MgCdZnSe3 in Imm2 by PBEsol → ΔE_f -0.80 eV atom⁻¹
ordered Hf0.5Zr0.5SnSe2Te2 in No. 12 by optPBE-vdW (remark: doubtful: it includes the strain energy of another functional's geometry) → ΔE_f -0.59 eV atom⁻¹
PrHI2 in No. 194 by SCAN+rVV10 (remark: doubtful: it includes the strain energy of another functional's geometry) → ΔE_f -1.61 eV atom⁻¹
GaBAsSb in No. 25 by r2SCAN → ΔE_f 0.10 eV atom⁻¹
ordered In0.2Ga0.2Al0.6N in No. 160 by r2SCAN → ΔE_f -1.03 eV atom⁻¹
tungsten arsenide WAs2 in No. 187 by RPA@r2SCAN → ΔE_f -0.03 eV atom⁻¹
ordered ZnGePSb0.5As0.5 in No. 1 by PBEsol → ΔE_f -0.11 eV atom⁻¹
D019 AlTi3 by rSCAN (remark: doubtful: it includes the strain energy of another functional's geometry) → ΔE_f -0.31 eV atom⁻¹ [lab value: formation enthalpy = -100 kJ/mol]
SrBa2P2O6 in No. 12 by SevenNet-0 (machine-learned potential) → ΔE_f -2.58 eV atom⁻¹
Mg-La-Ga compound MgLaGa2 in No. 123 by HSE06 → ΔE_f -0.45 eV atom⁻¹
ordered CdSi0.5Ge0.5N2 in No. 82 by r2SCAN → ΔE_f -0.41 eV atom⁻¹
Sr-Cd-Bi compound Sr2CdBi2 in No. 36 by LAK (remark: doubtful: it includes the strain energy of another functional's geometry) → ΔE_f -0.74 eV atom⁻¹
ordered GaAl0.5In0.5NAs in No. 6 by optB88-vdW (remark: doubtful: it includes the strain energy of another functional's geometry) → ΔE_f -0.38 eV atom⁻¹
Ca3PBr3 in No. 221 by PET-MAD-S 1.6 (machine-learned potential) → ΔE_f -2.12 eV atom⁻¹
francium cesium copper fluoride Fr2CsCuF6 in No. 225 by HSE06 → ΔE_f -2.35 eV atom⁻¹
scandium aluminum nitride Sc5AlN6 in No. 164 by HSE06 (remark: doubtful: it includes the strain energy of another functional's geometry) → ΔE_f -1.96 eV atom⁻¹
MgPtRhIn in F-43m by r2SCAN → ΔE_f -0.68 eV atom⁻¹
barium calcium magnesium telluride BaCa3MgTe5 in No. 8 by rev-vdW-DF2 (remark: doubtful: it includes the strain energy of another functional's geometry) → ΔE_f -1.50 eV atom⁻¹
Nb4ZnC2P in P-6m2 by optB86b-vdW → ΔE_f -0.67 eV atom⁻¹
ruthenium nitride Ru2N in No. 58 by OFR2 → ΔE_f 0.31 eV atom⁻¹
Ta-Ti-W-Mo compound TaTiWMo in No. 216 by PET-OMAD-S (machine-learned potential) → ΔE_f -0.06 eV atom⁻¹
FeRu3Pt4 in I4/mmm by r2SCAN (remark: not the ground state; doubtful) → ΔE_f -0.03 eV atom⁻¹
Na2GeTeO6 in No. 148 by MACE-MPA-0 (machine-learned potential) → ΔE_f -1.55 eV atom⁻¹
Co-Rh-Al compound Co2RhAl3 in No. 123 by r2SCAN+rVV10 (remark: doubtful: it includes the strain energy of another functional's geometry) → ΔE_f -0.76 eV atom⁻¹
pyrite-type SnN2 by LAK (remark: doubtful: it includes the strain energy of another functional's geometry) → ΔE_f 0.34 eV atom⁻¹
potassium sodium tin fluoride KNaSnF6 in No. 149 by PBEsol → ΔE_f -2.73 eV atom⁻¹
potassium tin fluoride KSnF3 in No. 11 by r2SCAN → ΔE_f -2.71 eV atom⁻¹
barium calcium osmium oxide BaCaOsO6 in No. 143 by r2SCAN → ΔE_f -2.04 eV atom⁻¹
Heusler InNi2Mg by TM → ΔE_f -0.20 eV atom⁻¹
Ni-Pt-Pd-Bi compound NiPtPd8Bi2 in No. 12 by PBEsol → ΔE_f -0.14 eV atom⁻¹
Sr-Mg-Au-Al compound SrMgAu2Al2 in No. 164 by r2SCAN → ΔE_f -0.64 eV atom⁻¹
lanthanum gold silver germanide LaAuAgGe2 in No. 119 by HSE06 (remark: doubtful: it includes the strain energy of another functional's geometry) → ΔE_f -0.61 eV atom⁻¹